{"compound": "AuCs3F6", "space_group": "P-1, no. 2", "system": "under 4 GPa pressure", "method": "HSE12", "volume per atom [A^3/atom]": 20.4}
{"compound": "Zn2La2Ba", "space_group": "Cmmm, no. 65", "method": "PET-OMat-S (machine-learned potential)", "volume per atom [A^3/atom]": 33.7}
{"compound": "vanadium pentafluoride (VF5)", "space_group": "Cc, no. 9", "system": "under 1.5 GPa pressure", "method": "r2SCAN+D3(BJ)", "remark": "doubtful: two programs disagree under rVV10", "volume per atom [A^3/atom]": 12.7, "measured": "VF5 (Pnma) at ambient pressure: volume 14.16 Å³/atom (diffraction)"}
{"compound": "La3Te2S", "space_group": "C2/m, no. 12", "method": "BEEF-vdW", "volume per atom [A^3/atom]": 31.5}
{"compound": "In4LiF5", "space_group": "I4/m, no. 87", "method": "SevenNet-0+D3(BJ) (machine-learned potential)", "volume per atom [A^3/atom]": 16.4}
{"compound": "AlInPAs", "space_group": "R3m, no. 160", "system": "biaxially strained by +1% in the (0001) plane", "method": "PET-OMat-S (machine-learned potential)", "volume per atom [A^3/atom]": 25.3}
{"compound": "SnZrS2Se2", "space_group": "Pm, no. 6", "method": "rVV10", "volume per atom [A^3/atom]": 25.6}
{"compound": "Be5STe4", "space_group": "R3m, no. 160", "system": "biaxially strained by +2% in the (10-10) plane", "method": "r2SCAN", "volume per atom [A^3/atom]": 21.6}